First-principles data

According to r2SCAN, lanthanum fluoride (#176) has a mean atomic volume of 16.5 A^3/atom. As measured, LaF3 (P-3c1) has a volume of 13.69 Å³/atom (diffraction).

At the r2SCAN level, Ni2O7Tl2 (#227) shows a mean atomic volume of 10.7 A^3/atom.